At the vdW-DF2 level, Cd₂MgSSe₂ [Cmc2₁] shows a V/N of 29.4 Å³/atom.

At the r²SCAN+SOC level, MoN₄W₃ [Pm] shows a V/N of 11.7 Å³/atom.

At the r²SCAN+rVV10 level, NbNi₂ [Immm] shows a V/N of 12.7 Å³/atom.

As measured, O6Ta2Zn (Pbcn) has a volume of 11.32 Å³/atom (diffraction). At the WC level, O₆Ta₂Zn [C2] shows a V/N of 12.3 Å³/atom.

According to LAK, NbVMo2 [F-43m] has a V/N of 16.4 Å³/atom.

At the OFR2 level, La2Al3Si [Pmm2] shows a V/N of 23.8 Å³/atom.

In experiments on Lu2O7Si2 (C2/m), the volume is 12.51 Å³/atom (293 K, diffraction). According to DFT (r2SCAN), C-type Lu₂O₇Si₂ has a V/N of 12.6 Å³/atom.

At the MACE-MPA-0 (machine-learned potential) level, Ba₃Bi₂Ca₃H₃Sb [R32] shows a V/N of 29.6 Å³/atom.

According to PET-OMAD-S (machine-learned potential), K5AuIBr3 [Cm] has a V/N of 36.9 Å³/atom.

According to optB86b-vdW, Ni₂Ta₃ [I4/mmm] has a V/N of 15.1 Å³/atom.

At the hybrid DFT (HSE06) level, Bi₃CsMg₄ [P4/mmm] shows a V/N of 34.0 Å³/atom.

At the PET-OMAD-S (machine-learned potential) level, GeK₂MgTe₄ [I-42m] shows a V/N of 31.9 Å³/atom.

According to MS2, B2 CoAl [Pm-3m] (+1% biaxial strain in the (111) plane) has a V/N of 11.5 Å³/atom.

When MgTe (P63mc) is measured, the volume is 32.42 Å³/atom (diffraction). According to DFT (r2SCAN), wurtzite MgTe has a V/N of 33.8 Å³/atom.

At the PBEsol+D3(BJ) level, CuPbSb [P213] shows a V/N of 21.9 Å³/atom.

When unstrained MgO3Ti (R-3) is measured, the volume is 10.26 Å³/atom (diffraction). According to rigid-ion Morse (force field), geikielite (MgO₃Ti) [R-3] (ε_[1-100] = -1.2%, uniaxial) has a V/N of 10.5 Å³/atom.

According to PET-OMat-S (machine-learned potential), C14 Al₂Zr [P6₃/mmc] has a V/N of 17.7 Å³/atom.

According to HSEsol, La₂ScY [P4/mmm] has a V/N of 32.7 Å³/atom.

According to DFT (r2SCAN), Sn2Se [P63/mmc] has a V/N of 26.5 Å³/atom.

According to DFT (PBEsol), Ta₅W [C2/m] has a V/N of 17.3 Å³/atom.

At the PET-OMat-S (machine-learned potential) level, Al₂In₄PSb₅ [P3m1] (+1.5% biaxial strain parallel to (0001)) shows a V/N of 33.4 Å³/atom.

At the DFT (r2SCAN) level, BaAgGaSn2 [I-4m2] shows a V/N of 27.3 Å³/atom.

According to r²SCAN+D3(BJ), HfS₂Se₂Sn [Cm] (ε_[001] = -1.5%, uniaxial) has a V/N of 24.4 Å³/atom.

According to DFT (r2SCAN), GaIr₂Zn [I4/mmm] has a V/N of 13.6 Å³/atom.